Calculated properties

YGaO₂S (P4mm, No. 99), on the lattice of YAlO2S
functional: DSH
computed band gap: 4.56 eV

ordered In₀.₅Ga₀.₃₇₅Al₀.₁₂₅Sb (P4̄m2, No. 115)
functional: hybrid DFT (HSE06)
computed band gap: 0.54 eV

Ta₃VPt₄ (I4/mmm, No. 139)
functional: DFT (LDA)
computed band gap: 0.00 eV

AgNbO₃ (P4mm, No. 99)
functional: AM05
computed band gap: 1.43 eV
measured: AgNbO3 (Pbcm): band gap = 2.8 eV (polycrystal, UV-vis absorption)